Compound	Symmetry	System	Method	Remark	Result	lab value
rhombohedral CoZrF6	R-3	-	DFT (PBEsol)	doubtful: the run may have ended in a false, metastable or unconverged electronic or spin state	electronic DOS in a window of about ±0.2 eV centered on the Fermi energy 0.933 states/eV per atom; spin polarisation of the electronic states near the Fermi level -100 %	-
tetragonal Mg2Hf2Pd	I4/mmm	-	PET-OMAD-S (machine-learned potential)	without LO-TO splitting	highest optical phonon frequency at Γ 248 cm^-1	-
cubic PtPdAl2	Fm-3m	-	AM05	-	electronic DOS in a window of about ±0.2 eV centered on the Fermi energy 0.325 states/eV per atom; ⟨v_F⟩ 9.858 10⁵ m/s	-
tetragonal ordered Si0.5Ge0.1Sn0.4	I-4m2	-	HSE06 hybrid DFT	-	lowest zone-centre optic mode frequency (negative when imaginary) 60.50 cm^-1	-
rhombohedral ordered Ba0.25Ca0.75Ge2	R32	-	r²SCAN+rVV10+SOC	-	ΔH_f -0.5 eV/atom	-
orthorhombic ordered Ti3Te0.5Se1.5	Amm2	-	r²SCAN+rVV10	without LO-TO splitting	highest optical phonon frequency at Γ 335 cm^-1	-
monoclinic GaAlBNAs2	Cm	-	r2SCAN meta-GGA	doubtful: the cell and its end members may not have kept one structure	ΔH_mix relative to GaB2NAs2 (P3m1) and GaAl2NAs2 (P3m1) 91.51 meV/atom	-
ilmenite-type LiNbO3	R-3	+3% shear strain between [1-100] and [11-20]	HISS	without LO-TO splitting	highest optical phonon frequency at Γ 834 cm^-1	unstrained LiNbO3 (R-3): highest zone-centre phonon 738 cm⁻¹ (powder, Raman scattering)
tetragonal Rh4NiAu	P4/mmm	-	MACE-MPA-0 (machine-learned potential)	-	ΔH_f 0.1 eV/atom	-
monoclinic InGa2Al3As4Sb2	Cm	under uniaxial strain of -3% in the [100] direction	r²SCAN+SOC	-	calculated E_g^dir 0.368 eV	-
cubic IrCu2Al	F-43m	-	DFT-LDA	-	volume per atom 12 Å^3/atom	-
Hf2VNbN4	P3m1	-	MACE-MPA-0 (machine-learned potential)	-	K_0 258 GPa	-
wurtzite BAs	-	pressure: 8 GPa	HSE06 hybrid DFT	-	calculated band gap E_g 1.8 eV	BAs (zincblende, F-43m) at ambient pressure: band gap 1.82 eV
rhombohedral BaLaNO	R3m	-	HSE06 hybrid DFT	-	a-axis length 3.795 angstrom; lattice parameter c 19.03 angstrom; volumetric mass density 6.426 g/cm3; ⟨d_NN⟩ 2.602 angstrom; minimum distance from O to its nearest neighbors 2.710 angstrom; longest O–neighbour distance in the first coordination sphere 2.724 angstrom	-
orthorhombic HfTaPt4	Cmmm	-	DFT-LDA	-	electronic DOS in a window of about ±0.4 eV centered on the Fermi energy 0.402 states/eV per atom	-
tetragonal Ru2AlP	P4/mmm	-	PET-MAD-S 1.6 (machine-learned potential)	-	volume per atom 13 Å^3/atom	-